Calculations on C₄N₅Te₃ (space group #2) with HSE06+D3(BJ) yield a cell volume per atom of 16 Å3/atom.
Calculations on Be₂Sn₂P₃Bi (space group #5) with vdW-DF2 yield a cell volume per atom of 24 Å3/atom.
Calculations on Cu₄Pd₄La₃ (space group #71) (uniaxial strain ε = +0.5% along [100]) with DFT-r2SCAN yield a cell volume per atom of 20 Å3/atom.
Calculations on FeRu₂LaO₆ (space group #146) (+2.4% (0001) biaxial strain) with DFT-PBEsol (remark: doubtful) yield a cell volume per atom of 11 Å3/atom.
With MACE-MPA-0 (machine-learned potential), we obtain for InScNa₂Cl₆ (space group #146) a cell volume per atom of 28 Å3/atom.
With DFT-PBEsol, we obtain for NiCa₂N₂ (space group #12) (uniaxial strain ε = -0.5% along [010]) a cell volume per atom of 15 Å3/atom. When unstrained NiCa2N2 (I4/mmm) is measured, the volume is 15.56 Å³/atom (297 K, diffraction).
With DFT-HSE06, we obtain for diniobium carbide (space group #164) (+2.25% (101̄0) biaxial strain) a cell volume per atom of 14 Å3/atom.
With DFT-r2SCAN, we obtain for BiIn₄As₂Sb (space group #5) a cell volume per atom of 33 Å3/atom.